DFT results

## AlAsO4 in P6222
r²SCAN results
V/N: 15.9 Å3/atom
expt.: AlAsO4 (P3121): volume = 13.61 Å³/atom (173 K, diffraction)

## Cu5Pt6Ge in #65
r²SCAN results
V/N: 13.6 Å3/atom

## Al2SrSb2O7 in #155
r²SCAN results
V/N: 16.1 Å3/atom

## IrRh7 in #225
r²SCAN results
V/N: 13.8 Å3/atom

## CsCu2Sc3Se6 in C2/m
r²SCAN results
V/N: 24.4 Å3/atom

## Cu6CaGe2 in #63
r²SCAN results
V/N: 15.5 Å3/atom

## In5P3S3 in Cm
r2SCAN+rVV10 results
V/N: 26.0 Å3/atom

## antiperovskite Sr3GeO in #62
r²SCAN results
V/N: 25.8 Å3/atom
expt.: volume = 25.73 Å³/atom (diffraction)